Simulation summary

Q: What does r2SCAN meta-GGA give for the (11-20) Ti4C3O surface in R-3m (7.6 Å film)?
A: The average DOS within approximately ±0.2 eV of the Fermi level is 0.342 states/eV per atom.

Q: What does r2SCAN meta-GGA give for a substitutional Co impurity at the Cu site (Co_Cu) in copper(II) oxide in P42/mmc (1 in 16)?
A: The average DOS within approximately ±0.4 eV of the Fermi level is 0.292 states/eV per atom, the spin polarization around the Fermi energy is -5.89 %, the net spin magnetic moment per cell is 1.253 μ_B and the max. atomic spin moment ms is 1.400 μ_B.

Task: estimate the HSE06 hybrid DFT result for RhPd3Te6 in R3.
Answer: average DOS within approximately ±0.4 eV of the Fermi level 0.445 states/eV per atom

Task: estimate the DFT (PBEsol) result for TaNb10 in C2/m (remark: without LO-TO splitting).
Answer: top zone-centre optical mode 215 cm^-1

Q: What does PBEsol+D3(BJ) give for MgZn3Sn2SO7 in Cm (middle pair) (remark: doubtful: it includes the strain energy of another functional's geometry)?
A: The defect–defect interaction energy (negative if attractive) is -0.777 eV.

Task: estimate the PET-MAD-S 1.6 (machine-learned potential) result for Sn2PbGe2STe4 in P1.
Answer: mean atomic volume 31 A^3/atom

Task: estimate the r2SCAN+rVV10 result for Zr2RuOsFe2Sn2 in P-42m.
Answer: formation energy referenced to the P-43m phases of ZrRuFeSn and ZrOsFeSn -1.647 meV atom⁻¹

Task: estimate the DFT (PBEsol) result for Ag substituting for Sc in delafossite ScCuO2 in R-3m (25% Ag).
Answer: calculated widest DOS gap near the Fermi level EF 1.998 eV and calculated gap between the highest occupied and lowest unoccupied levels 0.000 eV
As measured, undoped ScCuO2 (3-layer polytype, R-3m) has an optical gap of 3.88 eV (powder, UV-vis absorption spectra).

Q: What does HSE06 hybrid DFT give for the (001) AuIn surface in Cmcm (8.5 Å film)?
A: The calculated band-gap energy is 0.0 eV.
In experiments on bulk AuIn (phase not stated), the band gap is 0 eV (a metal, no gap).

Task: estimate the DFT (PBEsol) result for a substitutional Sb impurity at the Si site (Sb_Si) in Fe6CoSi in P4/mmm (1 in 4).
Answer: unit cell dimension a 3.977 angstrom, c 5.598 angstrom, average distance from the dopant site to its 8 nearest neighbors 2.514 angstrom and ΔV/V (per-atom volumes) 2.687 %

Q: What does r2SCAN meta-GGA give for Sr3MgHf2Zr2Sb8 in C2/m?
A: The average nearest-neighbor distance around Mg (CN = 6) is 3.189 angstrom and the average nearest-neighbor distance around Sr (CN = 6) is 3.253 angstrom.

Task: estimate the DFT-LDA result for Te substituting for Cl in Cs2NbClI5 in I4mm (1 in 4).
Answer: average DOS within approximately ±0.4 eV of the Fermi level 0.681 states/eV per atom

Task: estimate the MACE-MPA-0 (machine-learned potential) result for Y2Cu2GeSn in P3m1.
Answer: mean atomic volume 21 A^3/atom

Q: What does DFT (PBEsol) give for Na4Ag2ICl5 in C2/m?
A: The electron effective mass is 0.34 m₀.

Task: estimate the DFT (PBEsol) result for a (110) film of Ba2CaTeO6 (about 12 Å thick, with S for the outermost O).
Answer: calculated minimum direct band gap 1.417 eV

Q: What does HSE06 hybrid DFT give for a neutral Nb-on-Fe antisite in Nb5Fe4Si4 in I4/m (26-atom cell, from the pure elements) (remark: doubtful: it includes the strain energy of another functional's geometry)?
A: The E_form is -1.0 eV.

Task: estimate the HSE06 hybrid DFT result for a substitutional Au impurity at the Ti site (Au_Ti) (15-fold site) in Mn5Si3-type pentatitanium trisilicide (1 in 20).
Answer: average DOS within approximately ±0.4 eV of the Fermi level 0.425 states/eV per atom

Task: estimate the r2SCAN meta-GGA result for AgCNS in C2/c.
Answer: formation energy 0.2 eV/atom
Experiment gives AgCNS (C2/c) a formation enthalpy of 87.86 kJ/mol, or 0.2277 eV/atom.

Q: What does optB88-vdW give for a substitutional Li impurity at the Ga site (Li_Ga) in Mg6ZnGa in I4/mmm (1 in 5) (remark: doubtful: it includes the strain energy of another functional's geometry)?
A: The substitutional energy is -0.1 eV.

Q: What does HSE06 hybrid DFT give for the (11-20) surface of Eu2O2S in P-3m1 (7.7 Å film) (remark: doubtful)?
A: The calculated band-gap energy is 1.5 eV.

Q: What does PBEsol+DMFT give for the (110) TiWCr2N2 surface in P4mm (6.2 Å film)?
A: The calculated band-gap energy is 0.0 eV.

Task: estimate the r2SCAN meta-GGA result for the (001) SrAg2Te2 surface in C2/c (10.1 Å film).
Answer: ionization potential 5.0 eV

Q: What does r2SCAN+D3(BJ)+SOC give for Ga5NPAs3 in Cm (remark: doubtful: the gap is so narrow that the bands may be inverted)?
A: The reciprocal of the direction-averaged inverse hole effective mass is 0.080 m₀.

Q: What does DFT (PBEsol) give for the (001) CaNi4Ge6 surface in I-42m (13.1 Å film)?
A: The vacuum work function is 4.4 eV.

Task: estimate the PET-OMat-S (machine-learned potential) result for Ba substituting for Cs in CsHF in C2/m (1 in 8).
Answer: substitutional energy -1.7 eV

Task: estimate the r2SCAN meta-GGA result for the (10-10) MnFeSi surface in P-62m (10.9 Å film).
Answer: surface formation energy 2.3 J m⁻²

Task: estimate the SevenNet-l3i5 (machine-learned potential) result for Zr2TaSe6 in C2/m (remark: doubtful: it includes the strain energy of another functional's geometry).
Answer: formation energy -1.1 eV/atom

Q: What does HSE06 hybrid DFT give for Mg3Nb6O11 in P-3m1?
A: The calculated widest DOS gap near the Fermi level EF is 1.253 eV and the calculated gap between the highest occupied and lowest unoccupied levels is 1.253 eV.

Task: estimate the HSE06 hybrid DFT result for the (100) RuCo2Cu surface in I-4m2 (7.0 Å film).
Answer: calculated band-gap energy 0.0 eV

Task: estimate the r2SCAN+rVV10 result for MgSc7Rh2Ag6 in I4mm.
Answer: mean atomic volume 19 A^3/atom

Q: What does r2SCAN meta-GGA give for Mn substituting for Tl in NaTlO in Pmmn (1 in 8) (remark: doubtful: the moment doesn't fit the electron count, so bands are partly filled on this k-mesh)?
A: The net spin magnetic moment per cell is 5.036 μ_B and the max. atomic spin moment ms is 3.895 μ_B.

Q: What does r2SCAN+rVV10 give for a substitutional Y impurity at the Sn site (Y_Sn) in 4H-tin(IV) sulfide in P63mc (1 in 8)?
A: The calculated widest DOS gap near the Fermi level EF is 1.149 eV and the calculated gap between the highest occupied and lowest unoccupied levels is 0.000 eV.
As measured, undoped SnS2 (4-layer polytype, P63mc) has a band gap of 2.22 eV (optical absorption).